{"compound": "tetragonal Ti2CuNiAl8", "space_group": "No. 123", "method": "SevenNet-l3i5 (machine-learned potential)", "energy of formation [eV per atom]": -0.23}
{"compound": "cubic CsBi2", "space_group": "No. 227", "method": "LDA", "remark": "doubtful", "density of states within about 0.2 eV of the Fermi level [states/eV per atom]": 0.716}
{"compound": "tetragonal HfSn3O8", "space_group": "No. 111", "system": "P = 4 GPa", "method": "SCAN", "hole mass (harmonic mean over directions) [m_e]": 1.286}
{"compound": "hexagonal MgCuO2", "space_group": "No. 187", "method": "GGA-PBE", "density of states within about 0.2 eV of the Fermi level [states/eV per atom]": 0.468, "mean Fermi velocity [10⁵ m/s]": 2.855}
{"compound": "orthorhombic TiSi", "space_group": "No. 65", "system": "uniaxial strain ∥ [010]: +2%", "method": "MACE-MPA-0 (machine-learned potential)", "volume [Å³ per atom]": 14.6}
{"compound": "hexagonal WAsBr", "space_group": "No. 187", "method": "GGA-PBE", "remark": "doubtful: it includes the strain energy of another functional's geometry", "energy of formation [eV per atom]": 0.27}
{"compound": "monoclinic PtPb3Se2Te2", "space_group": "No. 6", "method": "GFN1-xTB (tight binding)", "remark": "doubtful: it relaxed to a cell whose proportions differ from the given one's by over 8%", "volume [Å³ per atom]": 26.2}
{"compound": "rhombohedral RuRh", "space_group": "No. 166", "system": "biaxially strained by -2.25% in the (11-20) plane", "method": "revTPSS", "volume [Å³ per atom]": 13.2}
{"compound": "Si7C4Ge3", "space_group": "R3m", "system": "at 0.5 GPa", "method": "SCAN", "theoretical band gap [eV]": 0.00}
{"compound": "SnGe4Se5", "space_group": "R3m", "method": "PET-OMat-S (machine-learned potential)", "lowest optical phonon at the zone centre (negative if imaginary) [cm⁻¹]": 35.39}
{"compound": "cubic PbTiO3", "system": "P = 8 GPa", "method": "GGA-PBEsol", "volume [Å³ per atom]": 11.6, "expt.": "PbTiO3 (P4mm) at ambient pressure: volume = 12.66 Å³/atom (90 K, diffraction)"}
{"compound": "GeSiO4", "space_group": "C2", "system": "at 4 GPa", "method": "GGA-PBEsol", "volume [Å³ per atom]": 13.6}
{"compound": "Fe7Pt4Ni3", "space_group": "Pm", "method": "EAM (force field)", "volume [Å³ per atom]": 12.0}
{"compound": "monoclinic YInGa4Al2N8", "space_group": "No. 6", "method": "PBE0@PBE", "theoretical band gap [eV]": 3.29}
{"compound": "Cu2As", "space_group": "P4/nmm", "method": "r2SCAN+rVV10", "density of states within about 0.2 eV of the Fermi level [states/eV per atom]": 0.318}
{"compound": "monoclinic SnGeS2Se2", "space_group": "No. 6", "system": "uniaxial strain ∥ [001]: +2.4%, transverse dimensions constant", "method": "LDA", "remark": "without LO-TO splitting", "top optical phonon [cm⁻¹]": 325}
{"compound": "TaNbO5", "space_group": "Pmn21", "system": "+3% uniaxial strain along [001], other dimensions held", "method": "GGA-PBEsol", "energy relative to the unstrained cell [meV/atom]": 11.73, "uniaxial stress, positive in tension [GPa]": 9.166}
{"compound": "monoclinic CrPtS4", "space_group": "No. 10", "system": "biaxially strained by +1% in the (100) plane", "method": "HSE", "theoretical band gap [eV]": 0.00}
{"compound": "tetragonal RbAgO", "space_group": "No. 139", "system": "initial space group I-4m2", "method": "GGA-PBE", "volume [Å³ per atom]": 25.9, "expt.": "volume = 23.74 Å³/atom (diffraction)"}
{"compound": "hexagonal ThZn2", "space_group": "No. 191", "system": "applied [1-100]–[11-20] shear of +1.2%", "method": "r²SCAN", "lowest optical phonon at the zone centre (negative if imaginary) [cm⁻¹]": 111.4}
{"compound": "monoclinic Cd5Pb3Te8", "space_group": "No. 8", "method": "PBE+D3(BJ)", "hole mass (harmonic mean over directions) [m_e]": 0.799}
{"compound": "c-BP", "method": "GW (G₀W₀@PBEsol)", "theoretical band gap [eV]": 1.90, "expt.": "band gap = 2.0 eV (300 K)"}
{"compound": "rhombohedral Mg2HfGeO6", "space_group": "No. 146", "system": "biaxially strained by +1.5% in the (0001) plane", "method": "HSE06@PBE", "theoretical band gap [eV]": 5.15}
{"compound": "MnTe", "space_group": "P63/mmc", "system": "-2% uniaxial strain along [11-20]", "method": "GGA-PBEsol", "remark": "not the ground state; doubtful", "volume [Å³ per atom]": 20.6, "expt.": "unstrained MnTe (Fm-3m): volume = 26.73 Å³/atom (diffraction)"}